DFT results

Compound & Space group & System & Theory & Remark & Result & expt. \\
\hline
monoclinic Al$_3$In$_3$P$_5$Sb & Cm & - & HSE06 hybrid DFT & - & computed minimum vertical band gap 1.545 eV & - \\
NaTlSeTe & I212121 & - & MN12-SX & - & computed minimum vertical band gap 1.372 eV & - \\
wurtzite LaN & P6$_3$mc & - & GW (G0W0 from HSE06) & - & computed minimum vertical band gap 2.523 eV & - \\
MgCd2Se2Te & Cmc21 & on the lattice of MgZn2Se2Te & PBEsol0 & - & computed minimum vertical band gap 2.338 eV & - \\
K2HgSnTe4 & I-42m & cell parameters taken from Rb2HgSnTe4 & DFT (PBEsol) & - & computed minimum vertical band gap 0.692 eV & - \\
delafossite AlAgO$_2$ & R-3m & uniaxial [1-100] strain of -0.75% & HSE06 hybrid DFT & - & computed minimum vertical band gap 4.166 eV & - \\
monoclinic BiK$_2$YSeS$_3$ & Pm & same cell size and shape as YTl$_2$BiSeS$_3$ & DFT-LDA & - & computed minimum vertical band gap 2.031 eV & - \\
Cd4Pb2Se3STe2 & C2 & - & PBE0-1/3 & - & computed minimum vertical band gap 2.857 eV & - \\
trigonal ordered Sc$_{0.5}$In$_{0.5}$N & P3m1 & [1-100] axis strained by -4.5%, remaining dimensions unchanged & DFT-LDA & - & computed minimum vertical band gap 1.682 eV & - \\
orthorhombic MgCa$_2$O$_3$ & Immm & - & GW (G0W0 from r2SCAN) & - & computed minimum vertical band gap 6.428 eV & - \\
triclinic Al$_2$Si$_2$S$_3$O$_3$ & P1 & - & DD-r2SCANH & - & computed minimum vertical band gap 4.660 eV & - \\
orthorhombic SiO$_2$ & Pna2$_1$ & - & HSE06 hybrid DFT & - & computed minimum vertical band gap 7.650 eV & SiO2 (P42/mnm): optical gap 8.75 eV (single crystal, 290 K, optical absorption threshold) \\
cubic AlB$_3$N$_4$ & P-43m & uniaxial [110] strain of -1% & HSE06 hybrid DFT & - & computed minimum vertical band gap 4.871 eV & - \\
tetragonal Ga$_2$MgGeN$_4$ & I-42m & [001] axis strained by -1.5%, remaining dimensions unchanged & HSE06 hybrid DFT & - & computed minimum vertical band gap 3.525 eV; strain energy 1.995 meV/atom; uniaxial stress σ (positive in tension) -3.710 GPa & - \\
orthorhombic ordered CdS$_{0.8}$Se$_{0.2}$ & Imm2 & - & DFT-LDA & - & computed minimum vertical band gap 0.604 eV & - \\
AlSiTe & R-3m & +3% shear strain between [1-100] and [0001] & r2SCAN+rVV10 & - & computed minimum vertical band gap 1.553 eV & - \\
rhombohedral Sn$_2$Pb$_3$S$_4$Se & R3m & +1.6% biaxial strain in (0001), no Poisson relaxation & HISS & - & computed minimum vertical band gap 0.681 eV & - \\
trigonal ordered Mg$_{0.5}$Zn$_{0.5}$S$_{0.875}$Se$_{0.125}$ & P3m1 & - & DFT-LDA & - & computed minimum vertical band gap 1.767 eV & - \\
trigonal Al$_6$PAs$_2$Sb$_3$ & P3m1 & under biaxial strain of -0.75% in the (0001) plane & HSE06 hybrid DFT & - & computed minimum vertical band gap 1.028 eV & - \\
tetragonal ordered In$_{0.2}$Al$_{0.8}$P & I-4 & - & HSE06 hybrid DFT & - & computed minimum vertical band gap 2.812 eV & - \\
hexagonal Lu$_2$O$_2$S & P6$_3$/mmc & same cell size and shape as Sc$_2$O$_2$S & r2SCAN meta-GGA & - & computed minimum vertical band gap 3.610 eV & unstrained Lu2O2S (P-3m1): band gap 4.48 eV (powder, diffuse reflectance) \\
cubic Cu$_3$PSe$_4$ & P-43m & under biaxial strain of +0.5% in the (001) plane & HSE06 hybrid DFT & doubtful & computed minimum vertical band gap 0.685 eV & unstrained Cu3PSe4 (Pmn21): band gap 1.35 eV (optical band gap) \\
tetragonal ordered KCaP$_{0.5}$As$_{0.5}$ & P4mm & - & HSE06 hybrid DFT & - & computed minimum vertical band gap 2.493 eV & - \\
trigonal ScYCs$_2$S$_4$ & P-3m1 & - & HSE03 & - & computed minimum vertical band gap 3.396 eV & - \\
cubic ordered Sr$_{0.25}$Ca$_{0.75}$O & Pm-3m & under biaxial strain of +3% in the (001) plane & r2SCAN meta-GGA & - & computed minimum vertical band gap 3.669 eV & - \\
orthorhombic AgHSe & Aem2 & - & HSE06+D3(BJ) & doubtful: it relaxed to a cell whose proportions differ from the given one's by over 8% & computed minimum vertical band gap 2.480 eV; directionally averaged hole effective mass (harmonic mean) 0.433 mₑ; Voigt–Reuss–Hill shear modulus 4.82 GPa; Young's modulus E in the Hill approximation 13.30 GPa; Poisson's ratio (Voigt–Reuss–Hill average) 0.378 & - \\
monoclinic Lu$_2$C$_3$N$_6$ & C2/m & - & B3PW91 & - & computed minimum vertical band gap 4.267 eV & - \\
cubic IrHfLiGe & F-43m & same cell size and shape as LiHfIrSn & HSE12 & - & computed minimum vertical band gap 1.628 eV & - \\
orthorhombic Li$_2$KF$_3$ & Immm & - & AM05 & - & computed minimum vertical band gap 7.406 eV & - \\
orthorhombic ordered MgSn$_{0.5}$Ge$_{0.5}$N$_2$ & Pmn2$_1$ & uniaxial [100] strain of -1% & DD-RSH-CAM & - & computed minimum vertical band gap 3.358 eV & - \\
PbTe & P63/mmc & +1.6% uniaxial strain along [11-20] & PBEsol0 & - & computed minimum vertical band gap 0.865 eV; strain energy 1.050 meV/atom; uniaxial stress σ (positive in tension) 0.617 GPa & unstrained PbTe (rocksalt, Fm-3m): smallest direct gap 0.32 eV (300 K, direct) \\
defect zinc-blende Si$_3$P$_4$ & - & - & DFT (PBEsol) & - & computed minimum vertical band gap 0.385 eV & - \\